DFT results

AcOBr in P4/nmm, (101) surface, 11.1 Å film by HSE12s -> theoretical bandgap energy 4.05 eV
BaSrRu2O6 in Imm2, No. 44 by PBEsol+DMFT -> largest lasting magnetic moment of any d shell in the paramagnetic regime 1.146 Bohr magnetons, largest instantaneous d-electron local moment 1.825 Bohr magnetons, quasiparticle mass enhancement 1/Z 2.389
MgCuP in P6_3/mmc, No. 194, In dopant on a Mg site (InMg), 1 in every 24 substituted by HSE06 -> N(E) within ~0.4 eV of E_F 0.083 states/eV per atom
Zr2Ti2CrN5 in R3m, No. 160, neutral Zr on the Cr site (ZrCr), 40-atom supercell by r2SCAN (remark: doubtful) -> net spin magnetic moment per cell 7.482 Bohr magnetons
Rb2KAu3Bi2 in R-3m, No. 166 by DD-PBE0 -> theoretical largest gap near E_F 1.472 eV, theoretical gap between the highest occupied and lowest unoccupied levels 1.472 eV
Sc5Ru4In in P4/mmm, No. 123 by PBEsol -> mean atomic volume 17.1 Å^3/atom
La2NiO4 in Cmce by PBEsol -> net magnetic moment μ 0.08 μ_B/atom
ramsdellite TiO2 by rigid-ion Morse (force field) -> mean atomic volume 11.4 Å^3/atom; vs expt.: volume = 11.43 Å³/atom (diffraction)
L1₁-ordered PtCu, Ga dopant on a Cu site (GaCu), 1 in every 16 substituted by HSE06 (remark: doubtful: it includes the strain energy of another functional's geometry) -> ΔE_sub -1.14 eV
SrMo31 in Fm-3m, No. 225 by rev-vdW-DF2 -> N(E) within ~0.4 eV of E_F 0.622 states/eV per atom
Sc3SnO in Pm-3m, neutral Sn vacancy, 35-atom cell by r2SCAN -> mean outward relaxation of the nearest neighbours around the defect 0.030 Å, maximum change in position of a host atom 0.059 Å
Cu2MnSiSe4 in I-42m, No. 121 by vdW-DF-cx -> largest on-site spin moment 4.521 Bohr magnetons
rutile-type SiO2, Na dopant on a Si site (NaSi), x_Na = 25% by r2SCAN -> net spin magnetic moment per cell 3 Bohr magnetons, largest on-site spin moment 0.712 Bohr magnetons
Li2TlAlSe4 in I-4, No. 82, neutral Se on the Li site (SeLi) (site 1 of 2), 40-atom supercell by r2SCAN -> mean outward relaxation of the nearest neighbours around the defect 0.179 Å, maximum change in position of a host atom 0.677 Å
BaGeOsO6(11-20) surface in P312, No. 149, thickness t = 10.3 Å by HSE06 -> electron affinity (EA) 4.58 eV
Zr5TiNbBi in Amm2, No. 38 by r2SCAN+SOC -> formation energy per atom -0.04 eV per atom
Sr2Sn3O8(110) surface in C2/m, No. 12, thickness t = 16.7 Å by r2SCAN+D3(BJ)-ATM -> ionization potential (IP) 5.70 eV
BaMgZn2Ga2 in P-3m1, No. 164, Al dopant on a Zn site (AlZn), 1 in every 18 substituted by PBEsol -> N(E) within ~0.4 eV of E_F 0.437 states/eV per atom
Heusler MgNi2Sb, Ag dopant on a Ni site (AgNi), 1 in every 16 substituted by mTASK -> N(E) within ~0.4 eV of E_F 0.388 states/eV per atom
Ba2MgF6(100) surface in I4/mmm, No. 139, thickness t = 6.0 Å by r2SCAN -> ionization potential (IP) 7.94 eV
Mg7Y3Ru in P6_3/mmc, No. 194, Ni dopant on a Ru site (NiRu), 1 in every 4 substituted by HSE06 -> N(E) within ~0.4 eV of E_F 0.552 states/eV per atom
Hf5TaW2C8 in P2/m, No. 10 by PBEsol -> formation energy per atom -0.73 eV per atom
MgAlB4 in P6/mmm, Sn substituting for Mg, 1 in 4 by r2SCAN+D3(BJ) -> N(E) within ~0.4 eV of E_F 0.101 states/eV per atom
Fe3CoPdNi3 in Pmm2, No. 25 by EAM (force field) -> mean atomic volume 11.8 Å^3/atom
YGaCO in C2/m, No. 12 by HSE06 -> theoretical bandgap energy 1.58 eV
Mg4ZnSTe2Se2 in P1, No. 1 by PBEsol+D3(BJ) -> hole conductivity effective mass (directional harmonic mean) 0.520 m0, 50th-percentile optical transition energy 5.284 eV
Al2AsBi in I-42d, (110) surface, 8.5 Å film by HSE12+SOC (remark: doubtful: it includes the strain energy of another functional's geometry) -> γ_surf 0.59 J m-2
Co6Pd in I4/mmm, No. 139 by PET-OMat-S (machine-learned potential) -> mean atomic volume 11.6 Å^3/atom
Y3Sc2SiTe5 in C2/m, No. 12 by r2SCAN -> mean atomic volume 29.7 Å^3/atom
HgInPS in Cm, No. 8 by PBEsol -> mean atomic volume 25.4 Å^3/atom
YFeO3 orthoferrite(100) surface, thickness t = 11.1 Å by HSE06 (remark: doubtful: the run may have ended in a false, metastable or unconverged electronic or spin state) -> net magnetic moment μ 0.70 μ_B/atom
Fe3CoPd4Mn4Ni4 in P2/m, No. 10 by PBEsol (remark: doubtful) -> theoretical bandgap energy 0.00 eV